First-principles data

Formula; Symmetry; System; Method; Remark; Result; observed
MgCdTe2; P-4m2; -; HSEsol; -; formation energy per atom -0.8 eV/atom; -
Mg3HgTe4; P-43m; -; r2SCAN+rVV10; without LO-TO splitting; ω_max(Γ) 271 cm^-1; -
Cu2VO3(AsO4); Cc; temperature: 300; r2SCAN+U; without scattering by spins; "lattice thermal conductivity along the most conductive direction at 300 K (BTE, r2SCAN+U) 1.47 W m⁻¹ K⁻¹; directionally averaged isotopically pure lattice thermal conductivity κ_lat at 300 K from the Boltzmann transport equation with r²SCAN+U 1.20 W m⁻¹ K⁻¹; lattice thermal conductivity along the a axis at 300 K from the Boltzmann transport equation with r2SCAN+U 0.86 W m⁻¹ K⁻¹; lattice contribution to the thermal conductivity along b at 300 K (Peierls–Boltzmann equation, r2SCAN with a Hubbard U correction) 1.37 W m⁻¹ K⁻¹; c-axis lattice thermal conductivity at 300 K from the Boltzmann transport equation with r2SCAN+U 1.47 W m⁻¹ K⁻¹"; -
Fe5Pd4; I4/mmm; -; r2SCAN+DMFT at 600 K with a fixed double counting; -; "sensitivity of the electrical resistivity to a factor-of-ten decrease in the assumed scattering rate 4 %; thermoelectric power factor S²σ of the paramagnetic phase at 600 K from DMFT 0.3 μW/(cm K²); paramagnetic DMFT electronic thermal conductivity at 600 K 13.6 W m⁻¹ K⁻¹"; -
NiPdTeO6; P4_2nm; -; r2SCAN+U; -; "D_calc 6.69 g/cm^3; formation energy with respect to competing phases -15 meV atom⁻¹"; -
LiInSi2O6; C2/c; (110) surface; r²SCAN; -; ionization potential 7.4 eV; -
CsSbSe2; P2_1/c; -; r2SCAN+rVV10; -; B_0 19 GPa; -
YMoO3; Pnma; -; HSE06; -; calculated E_g 2.7 eV; -
Au2GeO3(110) slab; Cmc2_1; -; r²SCAN; -; workfunction 5.6 eV; -
Rb3TeSe2; P-62m; -; G0W0 from r2SCAN, with spin-orbit coupling where it matters, at 300 K; -; m*_DOS (electrons, G0W0) 3.03 m₀; -
GaHf4N3; P63/mmc; -; r²SCAN; -; formation energy per atom -1.6 eV/atom; -
Bi10Te3(10-14) slab; R-3m; -; r2SCAN+rVV10; -; surface energy 0.5 J/m²; -
YNi7O12; Im-3; -; r²SCAN; -; calculated E_g 0.0 eV; -
ScNb4C4(310) slab; I4/m; -; r²SCAN; -; workfunction 3.6 eV; -
Mg2Ge2AsP3; C2; -; r²SCAN; -; "D_calc 3.31 g/cm^3; formation energy with respect to competing phases 9 meV atom⁻¹; cohesive energy E_c 3.41 eV/atom"; -
Sc2GeSe(10-17) slab; R-3m; -; r²SCAN; -; surface energy 0.9 J/m²; -
CuNi3O6(100) slab; Cmmm; -; r²SCAN; -; surface energy 1.5 J/m²; -
ScInSe2; R-3m; start: r²SCAN; G0W0 from r2SCAN; -; "lowest direct E_g^QP (G0W0 from r2SCAN) 1.90 eV; direct QP gap minus fundamental QP gap (G_0W_0 from r2SCAN) 1.00 eV"; -
TmTa2N4; Cmcm; -; r²SCAN; -; "shear modulus 168.2 GPa; Young's modulus of elasticity 419 GPa"; -
MnTaO4; P-1; -; r²SCAN; -; average volume per atom 11 Å³/atom; -
Sr3P4; Fdd2; -; AMSET without the carriers' screening of phonons (r2SCAN's bands fitted to HSE06's, with spin-orbit coupling); -; "n-type carrier mobility at 600 K computed with AMSET 10 cm² V⁻¹ s⁻¹; n-type PF_max at 600 K calculated with AMSET 11.0 μW/(cm K²); AMSET-predicted Seebeck coefficient α at 600 K for 10¹⁹ cm⁻³ electron doping -443 μV K⁻¹; zT_max (n-type, 600 K, assumed κ_lat) 0.49; second-best-axis μ_n at 600 K computed with AMSET 10 cm² V⁻¹ s⁻¹; inverse electron lifetime due to polar phonons in the impurity-free crystal at 600 K 208.3 per ps"; -
MgCd2S3; Cmc2_1; -; r2SCAN+rVV10; -; formation energy per atom -1.1 eV/atom; -
SrRhO3; Pnma; -; r²SCAN; -; "polarised reflectance contrast ΔR at 633 nm 2 points; ⟨ε_2^inter⟩ (λ = 800–2500 nm) 8.8; average 700–1350 nm optical absorption per particle volume for a small spherical nanoparticle in water 4.9 μm² per μm³; average 400–700 nm optical absorption per particle volume for a small spherical nanoparticle in water 28.8 μm² per μm³"; -
RbY3Te4; P6_3/mmc; -; PBEsol; -; magnetization M 0.0 Bohr magnetons per atom; -
CaPtSb; Pnma; -; r²SCAN; -; average volume per atom 22 Å³/atom; -
Sn5Te4S; R3m; -; HSE06; -; calculated direct gap E_g^dir 0.18 eV; -
Mg16ZnAl12; I-43m; -; r²SCAN; -; average volume per atom 20 Å³/atom; -
laitakarite (Bi4Se3); -; -; r2SCAN+rVV10; -; "D_calc 8.28 g/cm^3; formation energy with respect to competing phases 5 meV atom⁻¹; cohesive energy E_c 2.90 eV/atom; density of states at the Fermi energy 0.046 per eV per atom"; -
Cd4TeSe3; P-43m; -; strained cells' stresses (r2SCAN+rVV10); -; AMSET input longitudinal modulus 69 GPa; -
orthorhombic strontium stannate; Pnma; -; Boltzmann equation in r2SCAN; -; "ratio of coherence conductivity κ_c to total lattice thermal conductivity κ_L at 300 K (BTE with the r2SCAN functional) 9.40 %; lattice thermal conductivity anisotropy ratio κ_max/κ_min at 300 K (BTE, r2SCAN) 1.04; smallest principal value of the lattice thermal conductivity tensor at 300 K from the Boltzmann transport equation with r²SCAN 4.81 W m⁻¹ K⁻¹; r2SCAN BTE mode-averaged phonon linewidth normalized by frequency at 300 K 2.64 %; average lattice thermal conductivity at 300 K (r2SCAN) 4.93 W m⁻¹ K⁻¹"; thermal conductivity 4.5 W/(m K) (polycrystal, 295 K)
BaTeS3; Pnma; -; a photodiode's simulation (drift-diffusion, with HSE06's gap and AMSET on r2SCAN's bands); -; "bandwidth (BW) as a photodiode 3.55 GHz; efficiency-bandwidth product 2.535 GHz; J_sat 1705.9 A/cm²; QE at 405 nm 71 %"; -
Ni34Re3O40; I4/mmm; -; r2SCAN+U; -; B_0 188 GPa; -